First-principles data

Crystal; Symmetry; Case; Functional; Remark; Result; experiment
tetragonal Al1 Mn1 Si1; #107; -; BEEF-vdW; -; "modulus of rigidity (Hill average) 139.3 GPa; Young's modulus E in the Hill approximation 329.7 GPa; elastic stiffness constant C11 313.5 GPa; elastic stiffness constant C12 104.4 GPa; elastic stiffness constant C13 110.4 GPa"; -
tetragonal Au1 In1; #129; -; LDA (VWN); -; DOS within ~0.4 eV of EF 0.300 states/eV per atom; -
orthorhombic Mo1 V4 W3; #69; -; hybrid DFT (HSE06); -; average volume per atom 14 Å3/atom; -
MgZnGeO4; Cmc21; -; DD-PBE0; -; calculated energy gap 4.9 eV; -
tetragonal Al1 Ga3 N4; #121; -4.5% uniaxial strain along [001]; PBEsol on HSE06 bands + spin-orbit coupling; -; "300 K electron mobility averaged over x, y and z 1161 cm²/Vs; electron mobility μe in the loading direction at room temperature 1098 cm²/Vs; μn (⊥ stress, avg., 300 K) 1193 cm²/Vs"; Al0.25Ga0.75N (alloy, amorphous): electron mobility 63.1 cm²/(V s) (film, 4.6e+10 carriers per cm³, Hall mobility, undoped, pulsed laser deposited)
trigonal Si1 Sn2; #164; -; DFT (r2SCAN); -; "density 4.908 g/cm³; mean distance to the closest neighbouring atom 2.653 angstrom; unit-cell edge length a 4.374 angstrom; c 10.84 angstrom; ⟨dNN⟩ (Sn site, 4-fold coordination) 2.746 angstrom"; -
trigonal Al4 As1 B2 P5; #156; +1.5% biaxial strain in the (0001) plane; DFT (PBEsol); -; average volume per atom 18 Å3/atom; -
cubic Cr1 Pt3; #221; on the lattice of CrAu3; hybrid DFT (HSE06); without LO-TO splitting; highest Γ-point phonon frequency 142 cm⁻¹; -
La2CoNiSe6; R-3; -; AM05; -; average volume per atom 21 Å3/atom; -
cubic Ag1 F6 Fr2 Ga1; #225; +1.5% biaxial strain in the (111) plane, other dimensions held; HSE06+BSE; -; binding energy E_bind of the lowest momentum-direct exciton 2.352 eV; -
Li2SnGeTe4; Fmm2; -; DFT (PBEsol); doubtful: it relaxed to a cell whose proportions differ from the given one's by over 8%; compression modulus 20 GPa; -
chalcopyrite-type CuPN₂; -; -; PET-OMat-S+D3(BJ) (machine-learned potential); -; average volume per atom 9 Å3/atom; -
rhombohedral Na1 Pt2 Se3; #166; -; PET-OMat-S (machine-learned potential); -; "modulus of rigidity (Hill average) 11.85 GPa; Young's modulus E in the Hill approximation 31.11 GPa; elastic stiffness constant C11 79.81 GPa; elastic stiffness constant C12 26.68 GPa; elastic stiffness constant C13 16.17 GPa; elastic stiffness constant C33 23.09 GPa"; -
trigonal Cd1 Na2 S1 Te1; #156; +3.38% shear strain between [1-100] and [0001]; DFT (r2SCAN); -; "strain-induced change in total energy 1.411 meV per atom; τ_shear 0.510 GPa"; -
TaNbGe; Fmmm; on the lattice of TaNbSi; hybrid DFT (HSE06); -; DOS within ~0.2 eV of EF 0.469 states/eV per atom; -
hexagonal Ge1 N2 P1 Ti4; #187; on the lattice of V4GePN2; DFT (r2SCAN); -; "phonon contribution to the basal-plane electrical resistivity at room temperature 17.13 uOhm cm; c-axis resistivity due to electron-phonon scattering at room temperature 32.49 uOhm cm; λ 0.318; mean free path of electrons at room temperature 8.139 nm"; -
monoclinic Ba3 Cd2 Rh6 Zn1; #12; -; DFT-LDA; -; calculated energy gap 0.0 eV; -
tetragonal Al1 Be1 Ga1 Se4; #82; -; DFT (PBEsol); -; effective mass of electrons 0.19 m₀; -
tetragonal Ca1 N1 Pt1; #131; -; DFT (PBEsol); without LO-TO splitting; highest Γ-point phonon frequency 902 cm⁻¹; -
tetragonal C1 Hf2 N3 V2; #123; -; SevenNet-0 (machine-learned potential); -; compression modulus 314 GPa; -
rhombohedral Ni1 O3 Zr1; #148; -; hybrid DFT (HSE06); -; average volume per atom 11 Å3/atom; -
monoclinic Ba1 Ca1 N4; #5; -3% biaxial strain in the (001) plane, other dimensions held; DFT (PBEsol); without LO-TO splitting; highest Γ-point phonon frequency 1612 cm⁻¹; -
orthorhombic Ag1 Ni1 Ru1 Ta1; #47; -; DFT (PBEsol); -; compression modulus 233 GPa; -
monoclinic Ag1 Al1 S3 Zn1; #8; -; PET-OMAD-S (machine-learned potential); -; minimum optical phonon frequency ω_min at the Γ point (imaginary modes negative) 50.88 cm⁻¹; -
ScHfCo4; F-43m; -; DFT (PBEsol); -; "ħω_p (directional average) 3.199 eV; direction-averaged ρλ 10.96 10⁻¹⁶ Ω m²; Poisson's ratio (Voigt–Reuss–Hill average) 0.299; longitudinal acoustic velocity (polycrystalline average) 5.721 km s⁻¹; transverse sound velocity vt of the polycrystalline aggregate 3.061 km s⁻¹; elastic Debye temperature θD 434.8 K"; -
orthorhombic zirconia; #61; -; DFT-LDA; -; calculated minimum vertical band gap 3.711 eV; ZrO2 (monoclinic, P21/c): smallest direct gap 5.3 eV (electron energy loss spectroscopy)
Ba2AuO2Cl; R-3m; -1% biaxial strain in the (11-20) plane; DFT (r2SCAN); -; "minimum optical phonon frequency ω_min at the Γ point (imaginary modes negative) 44.13 cm⁻¹; average high-frequency dielectric constant 3.501; n_avg (long-wavelength limit, mean over directions) 1.871"; -
monoclinic Cr1 Fe1 Mn2 Ta2; #12; -; PET-OMat-S (machine-learned potential); -; minimum optical phonon frequency ω_min at the Γ point (imaginary modes negative) 123.7 cm⁻¹; -
rhombohedral Fe3 Y2 Zn1; #166; -; PET-OMat-S (machine-learned potential); -; "elastic stiffness constant C44 24.66 GPa; Poisson's ratio (Voigt–Reuss–Hill average) 0.301; longitudinal acoustic velocity (polycrystalline average) 4.172 km s⁻¹; transverse sound velocity vt of the polycrystalline aggregate 2.227 km s⁻¹; elastic Debye temperature θD 291.7 K"; -
D022 WNi₃; -; -; EAM (force field); -; average volume per atom 12 Å3/atom; -
rhombohedral Cs1 Sb1 Zn1; #160; -; PET-OMat-S (machine-learned potential); -; "elastic stiffness constant C44 1.30 GPa; Poisson's ratio (Voigt–Reuss–Hill average) 0.317"; -
hexagonal Co1 Nb1 P1; #189; -; DFT (PBEsol); -; average volume per atom 13 Å3/atom; -